* Mg3CdSTe3 (space group R3m): HSE06 Debye temperature (elastic) 206.0 K
* Sc4PAsSb2 (space group P2/m): HSE06 Debye temperature (elastic) 373.7 K
* Al2PdNiTa2 (space group C2/m): PBEsol Debye temperature (elastic) 444.2 K
* ScPbO2F (space group P21/m): PBEsol Debye temperature (elastic) 255.8 K, directionally averaged hole effective mass (harmonic mean) 1.437 m₀
* PtTaSi (space group Pnma): PBEsol Debye temperature (elastic) 320.4 K; vs lab value: Debye temperature = 318 K (polycrystal, calorimetric, low-temperature specific heat)
* B2PSb (space group I-42d): r2SCAN Debye temperature (elastic) 674.9 K
* WZr2N3 (space group Immm): PBEsol Debye temperature (elastic) 467.4 K
* CuNiBa (space group P-6m2): SG4 Debye temperature (elastic) 228.4 K
* ZnAu3 (space group P-6m2): optB86b-vdW Debye temperature (elastic) 163.3 K
* B5N3As2 (space group Imm2): r2SCAN Debye temperature (elastic) 983.2 K
* In2NiPd (space group Fm-3m): PBEsol Debye temperature (elastic) 244.2 K
* CaGa2Se4 (space group I422): PBEsol Debye temperature (elastic) 240.6 K
* ordered AlP0.6Sb0.4 (space group Imm2): PET-OMAD-S (machine-learned potential) Debye temperature (elastic) 368.5 K
* InGaBaS4 (space group P4/nbm): PBEsol Debye temperature (elastic) 234.2 K
* AlGa4P2Sb3 (space group Cm): PET-MAD-S 1.6 (machine-learned potential) Debye temperature (elastic) 310.9 K
* Hf3ZrH8 (space group I4/mmm): PET-OMAD-S (machine-learned potential) Debye temperature (elastic) 274.6 K
* Rb2Sb2STe2Se (space group P1): PBEsol Debye temperature (elastic) 103.8 K
* ordered Hf0.5Zr0.5Ag (space group P4mm): PBEsol Debye temperature (elastic) 287.4 K
* BiLuRa2O6 (space group Fm-3m): r2SCAN Debye temperature (elastic) 381.5 K
* InMo2C (space group R3m): PBEsol Debye temperature (elastic) 449.8 K
* In5NP3As (space group Imm2): GFN1-xTB (tight binding) Debye temperature (elastic) 231.3 K
* LaTeF (space group P4/nmm): LDA Debye temperature (elastic) 285.1 K
* Ba3OS2 (space group P-3m1): PBEsol Debye temperature (elastic) 245.6 K
* AlTlLi2Se4 (space group I-4): vdW-DF-C09 Debye temperature (elastic) 189.3 K
* PbAl2BaO6 (space group R-3): PBEsol Debye temperature (elastic) 401.9 K
* PtSrBaCl (space group P21/m): HSE06 Debye temperature (elastic) 153.9 K
* TaSi2C3 (space group Imm2): PBEsol Debye temperature (elastic) 543.8 K
* Pd2Ba (space group P6/mmm): LDA Debye temperature (elastic) 210.1 K
* IrRbS2 (space group P-3m1): PBEsol Debye temperature (elastic) 296.9 K
* Pd3Hg2 (space group C2/m): r2SCAN Debye temperature (elastic) 193.3 K
* La8AgAuAl2 (space group I4/mmm): PBEsol Debye temperature (elastic) 173.8 K
* GaCoCuSc (space group F-43m): PBEsol Debye temperature (elastic) 361.2 K